DFT results

Q: What does HISS give for Ta at the Ga position in tetragonal AgGaS2 (1/10 substitution)?
A: The computed widest gap near the Fermi level is 2.188 eV and the computed gap between filled and empty levels is 0.727 eV.
When undoped AgGaS2 (I-42d) is measured, the band gap is 2.67 eV (powder, UV-visible diffuse reflectance).

Task: estimate the r2SCAN+SOC result for La5YC3Se3 [Cm, monoclinic] (remark: doubtful: it includes the strain energy of another functional's geometry).
Answer: energy of mixing from Y2CSe and La2CSe in the R-3m structure 14.15 meV/atom